Simulation summary

crystal & symmetry & case & theory & result & experiment \\
\hline
TiSiO4 & C2 & B substituting for Si, 1 in 6 & GGA-PBEsol & total spin magnetic moment of the cell 1 μ_B; maximum local spin moment 0.155 μ_B & - \\
CaHfO2Te & I4mm & (100) surface, 7.6 Å film & GGA-PBEsol & calculated energy gap 1.04 eV & - \\
(0 0 1)-oriented B27-TiB surface & - & 6.8 Å film & GGA-PBEsol & surface energy σ 3.42 J m-2 & - \\
VCoSi & Pnma & - & GGA-PBEsol & lattice parameter along the a axis 5.891 Å; length of lattice vector b 3.520 Å; unit-cell parameter c 6.749 Å; D_calc 6.548 g/cc; mean distance to the closest neighbouring atom 2.309 Å; shortest interatomic distance d_min 2.221 Å & a = 5.941 Å (powder, Guinier X-ray diffraction, on the paper's own axes) \\
monoclinic ordered NbS₀.₇₅Se₀.₅Te₀.₇₅ & Pm, monoclinic & - & SCAN & DOS within ~0.4 eV of E_F 0.631 states/eV per atom & - \\
(1 0 0)-oriented monoclinic FeNi₄ surface & C2/m, monoclinic & 7.2 Å film & optB88-vdW & DOS within ~0.2 eV of E_F 1.440 states/eV per atom; spin polarisation in the vicinity of the Fermi level -77.07 %; maximum local spin moment 2.831 μ_B & - \\
NaCl-type LaAs & - & - & revPBE+D3(BJ) & DOS within ~0.4 eV of E_F 0.158 states/eV per atom & - \\
Na3Ba2SrP3 & Amm2 & - & GGA-PBEsol & reciprocal of the direction-averaged inverse hole effective mass 0.316 m_0; polycrystalline shear modulus in the Voigt-Reuss-Hill approximation 25.86 GPa; Young's modulus E in the Hill approximation 63.13 GPa; maximum zone-centre phonon frequency ω_max of the modelled cell 218.3 cm⁻¹; NaSrP–NaBaP mixing energy (P6̄2m endmembers as reference) 2.364 meV per atom; polycrystalline Poisson's ratio ν (Hill average) 0.221 & - \\